Simulation summary

Tl₂GeS₃ [P1̄, #2]
functional: r2SCAN
shear modulus: 7 GPa
Young's modulus: 19 GPa

MoNi₈ intermetallic [I4/mmm, #139]
functional: r2SCAN
bulk modulus: 234 GPa

Y₂ScN₃ (yttrium scandium nitride) [P3̄m1, #164], temperature: 300, bands: hse06, carriers: electrons, doping: 19
functional: strained cells' levels (r²SCAN, without spin-orbit coupling)
electrons' deformation potential: 5.1 eV

K₄CoMo₃O₁₂ (potassium cobalt molybdenum oxide) [P1̄, #2]
functional: r²SCAN+U
energy of formation: -2.08 eV/atom

AgZn₂GaS₄ (silver zinc gallium sulfide) [I4̄2m, #121]
functional: AMSET without the carriers' screening of phonons (r²SCAN's bands fitted to HSE06's, with spin-orbit coupling)
share of polar phonons in the pure crystal's scattering of holes at 600 K: 94 %
ratio of the best axis's peak power factor with holes at 600 K by AMSET to the worst axis's at that doping: 1.2
peak power factor with holes at 600 K by AMSET along the best axis: 11.6 μW/(cm K²)
conductivity with 10¹⁹ holes per cm³ at 600 K by AMSET: 8 S/cm
mobility with 10¹⁹ holes per cm³ at 600 K by AMSET: 5 cm²/(V s)

clinoenstatite (magnesium metasilicate) [P2₁/c, #14]
functional: r2SCAN
energy of formation: -3.08 eV/atom
lab value: formation enthalpy = -1544.2 kJ/mol (low-clinoenstatite, 298 K, calorimetry)

Ag₃Al intermetallic [R3, #146]
functional: r2SCAN
volume: 16.8 Å³/atom

Tl₃TaO₄ (thallium tantalum oxide) [P6₃/m, #176]
functional: r²SCANh
net moment: 0.00 μB/atom

BaCa2MgSi2O8 [P-3]
functional: r²SCAN+rVV10
shear modulus: 69 GPa
Young's modulus: 173 GPa

cubic perovskite barium metasilicate [Pm3̄m, #221]
functional: r²SCAN, without spin-orbit coupling, over all directions
mean electron mass: 0.26 m_e

CaAg₂Ge₂ (calcium silver germanide) [I4/mmm, #139]
functional: r2SCAN
volume: 20.4 Å³/atom
lab value: volume = 20.49 Å³/atom (diffraction)

BaRh₂Si₉ (barium rhodium silicide) [C2/c, #15]
functional: G0W0 with spin-orbit coupling
calculated band gap: 0.36 eV

alpha-copper iodate, temperature: 300
functional: Boltzmann equation in PET-OMat, on a structure that the potential relaxed and DFT didn't
remark: without scattering by spins
mean lattice thermal conductivity at 300 K by the Boltzmann equation in a learned potential: 1.24 W/(m K)
lattice thermal conductivity in its best direction at 300 K by the Boltzmann equation in a learned potential: 1.68 W/(m K)
lattice thermal conductivity in its worst direction at 300 K by the Boltzmann equation in a learned potential: 0.96 W/(m K)
ratio of the best direction's lattice thermal conductivity to the worst's at 300 K by the Boltzmann equation in a learned potential: 1.75
mean lattice thermal conductivity with one isotope of each element at 300 K by the Boltzmann equation in a learned potential: 1.25 W/(m K)
lattice thermal conductivity along a at 300 K by the Boltzmann equation in a learned potential: 1.42 W/(m K)

La₄N₃F [Pm3̄m, #221]
functional: r2SCAN
shear modulus: 67 GPa
Young's modulus: 169 GPa

Sr₄Nb₅O₁₅ (strontium niobium oxide) [C2/m, #12]
functional: r2SCAN
root-mean-square Fermi velocity: 5.84 10⁵ m/s
plasma frequency along a: 3.66 eV
plasma frequency along b: 3.73 eV
plasma frequency along c: 3.65 eV

Mo₂SeS₃ [P3m1, #156]
functional: r²SCAN+rVV10
density: 5.44 g/cm³
energy above competing phases: 7 meV/atom
cohesive energy: 4.91 eV/atom

HZO (HfZrO₄) [P4̄m2, #115]
functional: r2SCAN
lattice thermal conductivity along a at 300 K by the Boltzmann equation in r2SCAN: 3.91 W/(m K)
lattice thermal conductivity along b at 300 K by the Boltzmann equation in r2SCAN: 3.91 W/(m K)
lattice thermal conductivity along c at 300 K by the Boltzmann equation in r2SCAN: 2.99 W/(m K)
free path beyond which half of the heat is carried at 300 K by the Boltzmann equation in r2SCAN: 1.5 nm
mean lattice thermal conductivity with one isotope of each element at 300 K by the Boltzmann equation in r2SCAN: 3.61 W/(m K)
share of the heat-carrying phonons' scattering that is by four-phonon collisions at 300 K by the Boltzmann equation in r2SCAN: 12.6 %

PbTaS₂ (lead tantalum sulfide) [P6₃/mmc, #194], (0001) slab
functional: r2SCAN
surface energy: 0.40 J/m2

Al₂HfO₅ (aluminum hafnium oxide) [Cmcm, #63]
functional: PBE0
remark: without LO-TO splitting
top optical phonon: 868 cm-1

SiS [Cmc21]
functional: G0W0 from r²SCAN
calculated least direct gap by G0W0 with spin-orbit coupling: 1.26 eV
calculated excess of the least direct gap over the band gap by G0W0 with spin-orbit coupling: 0.10 eV

rock-salt SrTe [Fm-3m]
functional: r2SCAN
lattice thermal conductivity along a at 300 K by the Boltzmann equation in r2SCAN: 9.95 W/(m K)
lattice thermal conductivity along b at 300 K by the Boltzmann equation in r2SCAN: 9.95 W/(m K)
lattice thermal conductivity along c at 300 K by the Boltzmann equation in r2SCAN: 9.95 W/(m K)
free path beyond which half of the heat is carried at 300 K by the Boltzmann equation in r2SCAN: 33.2 nm
mean lattice thermal conductivity with one isotope of each element at 300 K by the Boltzmann equation in r2SCAN: 10.33 W/(m K)
share of the heat-carrying phonons' scattering that is by four-phonon collisions at 300 K by the Boltzmann equation in r2SCAN: 17.0 %

PbLi₂GeS₄ [I4̄2m, #121]
functional: r²SCAN+rVV10
lattice thermal conductivity in its best direction at 300 K by the Boltzmann equation in r2SCAN: 0.95 W/(m K)

Pr₂Er₃Se₆ (praseodymium erbium selenide) [C2/m, #12]
functional: r2SCAN
plasma energy in r2SCAN: 4.18 eV
resistivity at 300 K of a square wire 8 nm wide in r2SCAN: 48.4 μΩ cm
phonon-limited resistivity at 77 K by Ziman's formula in r2SCAN: 6.50 μΩ cm
Drude lifetime of the electrons at 300 K in r2SCAN: 8.3 fs
rise of the phonon-limited resistivity with temperature at 300 K in r2SCAN: 0.349 % per K
ratio of the highest to the lowest resistivity by direction in r2SCAN: 1.60

Gd₂Mo₄O₁₅ (gadolinium molybdenum oxide) [P1̄, #2]
functional: r2SCAN
shear modulus: 33 GPa
Young's modulus: 84 GPa